When In6NPAs4 in C2 is calculated with DFT-HSE06, the calculated HOMO-LUMO gap is 0.132 eV.
We ran DFT-r2SCAN on Na2ScSbSe4 in P2/m (remark: doubtful) and found that its directional harmonic mean hole mass ⟨1/m_h*⟩⁻¹ is 0.361 m₀.
When the indium gold antimonide InAu5Sb2 in P21/m is calculated with DFT-PBEsol, the average DOS within approximately ±0.4 eV of the Fermi level is 0.353 states/eV per atom.
When Ta substituting for Ti in TiV5W2 in I4/mmm (1 in 4) is calculated with DFT-HSE06, the average DOS within approximately ±0.4 eV of the Fermi level is 1.007 states/eV per atom.
We ran WC on Rb3AuI2 in I4/mmm (remark: doubtful) and found that its directional harmonic mean hole mass ⟨1/m_h*⟩⁻¹ is 1.940 m₀.
When L21 MnFe2Al is calculated with PET-OMat-S (machine-learned potential) (remark: not the ground state), the volume is 11.5 Å^3/atom.
When a neutral nitrogen vacancy (site 2 of 2) in In6N2P3Sb in Pm (24-atom cell, from the pure elements) is calculated with optB88-vdW (remark: doubtful: it includes the strain energy of another functional's geometry), the defect formation enthalpy ΔH_f is 0.69 eV.
When the Ca-Pd-Zn compound Ca3PdZn8 in C2/m is calculated with DFT-r2SCAN, the unit cell dimension a is 9.335 Å, the length of lattice vector b is 5.387 Å, the unit-cell edge length c is 9.186 Å, the D_calc is 5.726 g/cm^3, the mean NN distance is 2.753 Å and the ∠(a, c) of the conventional cell is 109.7 deg.
We ran DFT-r2SCAN on the Ba-Pd-Ag-Zn compound BaPdAgZn in R3m and found that its volume is 24.8 Å^3/atom.
We ran PBEsol+D3 on a neutral gallium-on-antimony antisite defect (site 2 of 7) in gallium aluminum antimonide Ga6AlSb7 in P1 (28-atom cell, from the pure elements) (remark: doubtful: it includes the strain energy of another functional's geometry) and found that its defect formation enthalpy ΔH_f is 1.26 eV.
We ran HSE06+D3(BJ) on a nanosheet of TiMo2S5Se in Cm (1 layer) and found that its calculated energy band gap is 0.62 eV.
When MnP-type palladium monosilicide is calculated with HISS, the volume is 14.5 Å^3/atom. In experiments on it, the volume is 14.65 Å³/atom (diffraction).
When a cadmium substitutional on silver (5-fold site) in La-Ag-In-Al compound La2Ag3InAl4 in P-4m2 (1 in 12) is calculated with DFT-HSE06, the substitution energy is 0.16 eV.
When a lutetium substitutional on lanthanum in La-Co compound LaCo2 in P6/mmm (1 in 8) is calculated with DFT (LDA), the average DOS within approximately ±0.4 eV of the Fermi level is 1.092 states/eV per atom, the spin polarization around the Fermi energy is -48.16 %, the net spin magnetic moment per cell is 9.637 μ_B and the highest spin moment of any atom is 0.702 μ_B.
When the (010) surface of TiAlV2C4 in C2/m (5.9 Å film) is calculated with DFT-PBEsol, the surface energy per unit area is 3.22 J/m².
When a platinum substitutional on copper in kusachiite (bismuth cuprate) (1 in 4) is calculated with DFT-PBEsol (remark: not the ground state), the substitution energy is 0.31 eV.
We ran DFT-PBEsol on In substituting for Cd (next to 1 S, 1 Se and 2 Te) in Cd4SSe2Te in Pma2 (1 in 16) and found that its substitution energy is 0.72 eV.
When a sulfur substitutional on selenium (site 3 of 7) in TiMo3Se7Te in P1 (1 in 14) is calculated with rVV10, the substitution energy is -0.49 eV.
When the niobium silicide Nb3Si2 in P4/mbm is calculated with DFT-PBEsol, the average DOS within approximately ±0.4 eV of the Fermi level is 0.592 states/eV per atom.
We ran r2SCAN+SOC on a neutral zirconium vacancy (site 2 of 2) in hafnium zirconium tantalum nitride HfZr2TaN4 in P3m1 (32-atom cell, from the pure elements) (remark: doubtful: it includes the strain energy of another functional's geometry) and found that its defect formation enthalpy ΔH_f is 3.54 eV.
We ran DFT-PBEsol on a neutral cadmium-on-tellurium antisite defect in Cd3S2Te in P63mc (48-atom cell) (remark: doubtful) and found that its net spin magnetic moment per cell is 0.221 μ_B and its highest spin moment of any atom is 0.019 μ_B.
We ran DFT-r2SCAN on the (010) surface of Ga2Al2PSb3 in Cm (6.3 Å film) and found that its CBM depth below vacuum is 4.85 eV.
We ran HSE06+D3(BJ) on a nanosheet of Zr2SSe2Te in Cm (1 layer) (remark: doubtful: this k-mesh is coarse for a metal) and found that its CBM depth below vacuum is 5.01 eV.
We ran r2SCANh on the neutral argon interstitial in rubidium magnesium bismuth chloride RbMgBiCl6 in P312 (27-atom cell) and found that its calculated widest band gap in the vicinity of the Fermi level is 4.777 eV and its calculated HOMO-LUMO gap is 4.777 eV.